Simulation summary

Crystal  Space group  Case  Theory  Calculated bandgap energy [eV]  measured
TiO₂  Pnma, #62  -  HSE06  4.78  TiO2 (anatase, I41/amd): band gap = 3.2 eV
PbHgSe₂  -  freestanding sheet, ε_biax = -0.75% in plane  HSE03  0.95  -